| formula | space group | case | functional | remark | mean atomic volume [Å3/atom] | lab value |
|---|---|---|---|---|---|---|
| GePdNi2Si4 | Pm, #6 | - | RPBE | - | 15.4 | - |
| Cd4SeTe3 | P-4m2 | - | Stillinger-Weber (force field) | - | 32.3 | - |
| KCrO2F | P2_1/m, #11 | - | PBE+U | - | 19.4 | - |
| cubic perovskite BaNbO3 | Pm-3m | +0.75% uniaxial strain along [110] | DFT (r2SCAN) | - | 13.8 | unstrained BaNbO3 (Pm-3m): volume = 13.18 Å³/atom (diffraction) |
| GaAl2Sb3 | I-4m2 | -1% uniaxial strain along [001] | DFT-PBEsol | - | 29.0 | - |
| PtPd4NiSi3 | Pm, #6 | - | SevenNet-0 (machine-learned potential) | doubtful: it relaxed to a cell whose proportions differ from the given one's by over 8% | 14.4 | - |
| LiBi | P4/mmm | - | vdW-DF | - | 25.7 | - |
| SrAg2Si2 | I4/mmm | at 1 GPa | MACE-MPA-0 (machine-learned potential) | - | 20.5 | SrAg2Si2 (I4/mmm) at ambient pressure: volume = 20.11 Å³/atom (diffraction) |